DFT results

BEEF-vdW predicts that tetragonal TmAu2 (I4/mmm, #139) has a formation energy of -0.86 eV/atom.
LAK gives CsCl-type cesium iodide (Pm-3m, #221) a formation energy of -1.74 eV/atom. Measurements on it find a formation enthalpy of -348 kJ/mol (298 K).
revPBE gives Si2ON2 (Cmc21) a formation energy of -1.46 eV/atom. In experiments on it, the formation enthalpy is -888 kJ/mol (powder, 298.15 K, Knudsen-cell mass spectrometry).
LAK gives ZrGeO4 (I41/a) a formation energy of -2.82 eV/atom.
PBEsol predicts that kagome Fe3Sn2 (R-3m, #166) has a formation energy of -0.01 eV/atom.
PBEsol predicts that triclinic Rb2In2(Te4O10)(TeO3)2 (P-1, #2) has a formation energy of -1.33 eV/atom.
optB86b-vdW gives hexagonal pentatitanium trisilicide a formation energy of -0.77 eV/atom. When it is measured, the formation enthalpy is -579 kJ/mol (hexagonal).
vdW-DF3-opt2 predicts that CePt2 (Fd-3m) has a formation energy of -1.00 eV/atom.
RPA predicts that cubic Cu2NiSn (Fm-3m, #225) (single point on the r2SCAN geometry) (remark: from white Sn) has a formation energy of -0.03 eV/atom. Measurements on Cu2NiSn (alloy, Fm-3m) find a formation enthalpy of -56.39 kJ/mol (298 K, tin solution drop calorimetry).
PBE predicts that monoclinic CdP4 (cadmium tetraphosphide) (P21/c, #14) has a formation energy of -0.10 eV/atom.
rVV10 gives monoclinic ZrSe3 (zirconium triselenide) (P21/m, #11) a formation energy of -1.02 eV/atom.
PBE gives Lu5Ge3 (P63/mcm) a formation energy of -0.77 eV/atom. Experiment gives it a formation enthalpy of -745 kJ/mol, or -0.965 eV per atom (give or take 0.023, at 298 K).
r²SCAN, corrected for spin-orbit coupling predicts that monoclinic Tl2Te3 (dithallium tritelluride) (Cc, #9) has a formation energy of -0.15 eV/atom. Measurements on Tl2Te3 (C2/c) find a formation enthalpy of -90.2 kJ/mol (at 298 K, by electromotive force measurements).
r²SCAN0 predicts that rhodochrosite (manganese carbonate) has a formation energy of -1.89 eV/atom. Experiment gives MnCO3 (R-3c) a formation enthalpy of -894.1 kJ/mol, or -1.853 eV/atom (rhodochrosite, 298.15 K).
B3LYP predicts that hexagonal Nd3Ni13B2 (P6/mmm, #191) has a formation energy of -0.40 eV/atom.
RPBE predicts that triclinic Tl4Ta2S11 (P-1, #2) (remark: it relaxed far from the starting structure) has a formation energy of -0.58 eV/atom.
PBEsol gives hexagonal Zr5Ge3 (P63/mcm, #193) a formation energy of -0.88 eV/atom.
HSE06+D3 gives cubic La2O3 (Ia-3) a formation energy of -3.59 eV/atom. In the lab, La2O3 (P-3m1) shows a formation enthalpy of -1794.1 kJ/mol, or -3.7189 eV/atom (298 K).
vdW-DF2 predicts that triclinic NaYbP2S6 (P-1, #2) has a formation energy of -0.86 eV/atom.
PBE+D3 predicts that cubic PdIn (Pm-3m, #221) has a formation energy of -0.53 eV/atom. Measurements on it find a formation enthalpy of -122.8 kJ/mol (powder, 320 K, liquid-tin solution calorimetry).
optB88-vdW gives tausonite (strontium titanate) a formation energy of -3.48 eV/atom. Measurements on it find a formation enthalpy of -1684 kJ/mol (cubic).
PBE predicts that cubic Er3Al5O12 (erbium aluminum garnet) (Ia-3d, #230) has a formation energy of -3.27 eV/atom.
MS2 predicts that AlB2-type zirconium diboride has a formation energy of -1.03 eV/atom. Measurements on it find a formation enthalpy of -322.59 kJ/mol (298 K).
r²SCANh predicts that cubic perovskite rubidium calcium fluoride has a formation energy of -3.75 eV/atom.